We ran HSEsol on CoPtRu2Si5 in P3m1 and found that its calculated VBM–CBM gap is 0.0 eV.
We ran HSE06 on HfFe$_{4}$Cu in F$\bar{4}$3m and found that its bulk modulus B$_{0}$ is 125 GPa.
When V2CrFe in Fm-3m (+4.5% shear strain between [110] and [001]) is calculated with AM05, the D(E) averaged from about 0.2 eV below to about 0.2 eV above E$_{F}$ is 0.494 states/eV per atom and the mean Fermi velocity ⟨v$_{F}$⟩ is 2.716 10⁵ m/s.
When Ba2PBr in R-3m is calculated with rSCAN, the calculated E$_{g}$^dir is 1.483 eV.
We ran PET-OMat-S (machine-learned potential) on tetragonal GaNaTe2 in P-4m2 (biaxially strained by -1% in the (001) plane) and found that its volume is 35 Å³ per atom.
We ran PBEsol on GdHgGa in P6$_{3}$/mmc and found that its calculated density is 10.81 g cm⁻³, its mean nearest-neighbour (NN) spacing is 2.844 Å, its lattice parameter a is 4.612 Å, its lattice constant c is 7.132 Å and its average of the 3 shortest interatomic distances from the Hg site is 2.663 Å.
When Hf$_{2}$TlC MAX phase (+1.5% [0001] uniaxial strain) is calculated with LDA, the D(E) averaged from about 0.2 eV below to about 0.2 eV above E$_{F}$ is 0.249 states/eV per atom.
When ordered Ba$_{1.5}$Sr$_{0.5}$FeO$_{3}$ in C2 is calculated with HSE06, the magnetization M is 0.5 Bohr magnetons per atom.
When FeSe$_{4}$ in C2/m is calculated with r²SCAN, the average of the 6 shortest interatomic distances from the Fe site is 2.383 Å.
When SnCd$_{3}$Se$_{4}$ in I4/mmm ((001) in-plane biaxial strain of -1%) is calculated with PET-MAD-S 1.6 (machine-learned potential), the volume is 24 Å³ per atom.
When Hf$_{2}$PtNiGe$_{2}$ in R3m is calculated with HSE06, the calculated E$_{g}$^dir is 1.796 eV and the hole effective mass m$_{h}$* harmonically averaged over directions is 0.435 m0.
When ZrCo$_{3}$Ge$_{2}$Si$_{2}$ in Pm is calculated with r²SCAN, the volume is 14 Å³ per atom.
As measured, C4H4O2 (P21) at ambient pressure has a volume of 10.67 Å³/atom (226 K, diffraction). We ran rVV10 on C$_{4}$H$_{4}$O$_{2}$ in P2$_{1}$ (at 1 GPa) and found that its volume is 9 Å³ per atom.
When C$_{6}$H$_{10}$Br$_{2}$HgN$_{2}$S$_{4}$ in P$\bar{1}$ (at 6 GPa) is calculated with r²SCAN, the calculated VBM–CBM gap is 2.9 eV.
When Ag$_{2}$CuAl$_{5}$ in Cmmm ((010) in-plane biaxial strain of -1.5%) is calculated with PET-MAD-S 1.6 (machine-learned potential), the E$_{strain}$ is 4.188 meV/atom and the avg. in-plane stress (+ = tension) is -2.927 GPa.
We ran r²SCAN+D4 on Al$_{5}$NAs$_{2}$P$_{2}$ in R3m and found that its calculated E$_{g}$^dir is 0.412 eV.
When CoVO$_{4}$ in Cmmm (ε$_{biax}$ = +2% in the (100) plane, all other strains zero) is calculated with PBEsol, the D(E) averaged from about 0.2 eV below to about 0.2 eV above E$_{F}$ is 0.551 states/eV per atom, the E$_{strain}$ is 13.90 meV/atom and the avg. in-plane stress (+ = tension) is 12.13 GPa.
When In$_{2}$B$_{4}$PSb$_{5}$ in P3m1 ((0001) in-plane biaxial strain of +0.75%) is calculated with rev-vdW-DF2, the D(E) averaged from about 0.4 eV below to about 0.4 eV above E$_{F}$ is 0.347 states/eV per atom and the avg. in-plane stress (+ = tension) is 1.149 GPa.
We ran WC on NbPt6Ga in P4/mmm and found that its D(E) averaged from about 0.2 eV below to about 0.2 eV above E$_{F}$ is 0.321 states/eV per atom.
When Cu$_{2}$Se in Cmcm is calculated with PBEsol, the D(E) averaged from about 0.2 eV below to about 0.2 eV above E$_{F}$ is 0.072 states/eV per atom, the G$_{VRH}$ is 21.78 GPa, the Hill-averaged Young's modulus is 57.41 GPa, the Poisson's ratio (Voigt–Reuss–Hill average) is 0.318, the longitudinal sound speed in the polycrystalline material is 3.489 km s⁻¹ and the transverse sound velocity v$_{t}$ of the polycrystalline aggregate is 1.803 km s⁻¹.
Measurements on Mn3As2O8 (phase not stated) find a formation enthalpy of -2366.3 kJ/mol (single crystal, 298.15 K). We ran r²SCAN on Mn3As2O8 in P-1 (remark: not the ground state) and found that its formation energy from the elements is -1.7 eV/atom.
We ran MACE-MPA-0 (machine-learned potential) on Fe$_{2}$PtNi$_{9}$ in P4/mmm and found that its formation energy from the elements is -0.1 eV/atom.
When ordered La$_{3}$MnIn$_{0.5}$Ga$_{0.5}$S$_{7}$ in P3 (AFM stacking of FM (0001) layers) is calculated with r²SCAN, the volume is 23 Å³ per atom.
We ran PBEsol on In$_{2}$Al$_{4}$As$_{3}$P$_{3}$ in P3m1 (remark: without LO-TO splitting) and found that its highest phonon wavenumber at q = 0 (without LO–TO splitting) is 445 1/cm.